DFT results

Formula; Space group; Functional; Result; measured
YTeCl; P2₁/m; HSE; theoretical direct band gap 2.49 eV; -
InOF; Pmn2₁; HSE; theoretical direct band gap 3.05 eV; -
Li₃NaSiO₄; P4₂/m; r²SCAN; theoretical direct band gap 5.03 eV; -
Rb₂PoBr₆; I4/m; HSE; theoretical direct band gap 3.55 eV; -
Ti₂NaN₃; I4/mmm; HSE; theoretical direct band gap 1.83 eV; -
ScI₃; R3̄; HSE; theoretical direct band gap 3.25 eV; -
CuNBr; P3̄m1; HSE; theoretical direct band gap 3.32 eV; -
tetragonal zircon VBiO₄; I4₁/amd; HSE; theoretical direct band gap 3.70 eV; -
pyrochlore Y2Ti2O7; Fd-3m; HSE; theoretical direct band gap 4.52 eV; -
V₂PbO₆; C2/m; HSE; theoretical direct band gap 3.19 eV; V2PbO6 (Pnma): band gap = 2.6 eV
Bi2TeO6; Cmce; HSE; "theoretical direct band gap 2.91 eV; theoretical Eg^SOC 2.86 eV"; -
USrBa₂O₆; R3̄; HSE; theoretical direct band gap 4.22 eV; -
Pb₂IBr₂Cl; Pmc2₁; HSE; theoretical direct band gap 3.70 eV; -
HfRb₂Br₆; P3̄m1; HSE; theoretical direct band gap 4.26 eV; -
ZnLiBO₃; C2/c; HSE; "theoretical direct band gap 5.93 eV; mass density 3.59 g/cm3; energy relative to competing phases -6 meV per atom"; -
rock-salt RbI; Fm3̄m; HSE; theoretical direct band gap 4.93 eV; band gap = 6.0 eV (rocksalt, 80 K, direct, Γ15(3/2)-Γ1 interband threshold, optical absorption)
KICl₂; R3̄m; HSE; theoretical direct band gap 3.53 eV; -
HgNaF₃; R3c; HSE; theoretical direct band gap 3.43 eV; -
CdI2-type MgI₂; P3̄m1; HSE; theoretical direct band gap 4.74 eV; -
KRbSiO₃; P2₁; r²SCAN; theoretical direct band gap 4.58 eV; -
post-aragonite BaCO₃; -; HSE; theoretical direct band gap 6.55 eV; -
schafarzikite-type ZnSb₂O₄; -; HSE; theoretical direct band gap 3.65 eV; -
BeLiSb; F4̄3m; HSE; "theoretical direct band gap 2.61 eV; mass density 4.56 g/cm3; energy relative to competing phases -25 meV per atom"; -
HgNa₂I₄; P4̄m2; HSE; "theoretical direct band gap 2.46 eV; mass density 4.45 g/cm3; energy relative to competing phases 26 meV per atom"; -